{"compound": "ZrSn2S3Se3", "space_group": "Cm", "method": "rev-vdW-DF2", "ΔHf [eV per atom]": -0.75}
{"compound": "4Hc-tantalum diselenide", "system": "two-dimensional structure, 1 layer", "method": "MACE-MPA-0 (machine-learned potential)", "remark": "doubtful: it includes the strain energy of another functional's geometry", "ΔHf [eV per atom]": -0.82}
{"compound": "Al6AsP2Sb3", "space_group": "Cm", "method": "PBE", "ΔHf [eV per atom]": -0.31}
{"compound": "La3BiSc2Al2O12", "space_group": "P-4", "method": "PBEsol", "ΔHf [eV per atom]": -3.21}
{"compound": "Ge8SnSi", "space_group": "Cm", "method": "PBEsol", "ΔHf [eV per atom]": 0.02}
{"compound": "indium gold antimonide (In2Au3Sb5)", "space_group": "R3m", "method": "r2SCAN", "remark": "doubtful: it includes the strain energy of another functional's geometry", "ΔHf [eV per atom]": 0.04}
{"compound": "SnSiGe2", "space_group": "R3m", "method": "rev-vdW-DF2", "remark": "doubtful: it includes the strain energy of another functional's geometry", "ΔHf [eV per atom]": 0.09}
{"compound": "double perovskite strontium zinc tungstate", "space_group": "P21/c", "method": "RPBE", "remark": "doubtful: it includes the strain energy of another functional's geometry", "ΔHf [eV per atom]": -2.21}
{"compound": "indium aluminum nitride (InAlN2)", "space_group": "Pm", "method": "SevenNet-0 (machine-learned potential)", "ΔHf [eV per atom]": -0.60}
{"compound": "Sc2O3 (scandium oxide)", "space_group": "R-3c", "method": "PBEsol", "remark": "doubtful: it includes the strain energy of another functional's geometry", "ΔHf [eV per atom]": -3.62, "observed": "Sc2O3 (Ia-3): formation enthalpy = -1908 kJ/mol, or -3.956 eV/atom (298 K, Kubaschewski thermochemical tables)"}
{"compound": "osmium ruthenium boride (OsRuB4)", "space_group": "Pmm2", "method": "r2SCAN", "ΔHf [eV per atom]": -0.28}
{"compound": "CsRbAs2O4", "space_group": "Pmc21", "method": "MACE-MPA-0+D3(BJ) (machine-learned potential)", "ΔHf [eV per atom]": -1.68}
{"compound": "CdHgTe2", "space_group": "R3m", "method": "PET-MAD-S 1.6 (machine-learned potential)", "ΔHf [eV per atom]": -0.40}
{"compound": "HfSSe", "space_group": "P21/m", "system": "two-dimensional structure, 1 layer", "method": "r2SCAN+D3(BJ)", "ΔHf [eV per atom]": -1.65}
{"compound": "HfSeTe", "space_group": "P3m1", "system": "two-dimensional structure, 1 layer", "method": "vdW-DF2", "remark": "doubtful: it includes the strain energy of another functional's geometry", "ΔHf [eV per atom]": -0.95}
{"compound": "Ca-Pd-In compound Ca2Pd2In", "space_group": "C2/c", "method": "r2SCAN", "ΔHf [eV per atom]": -0.77}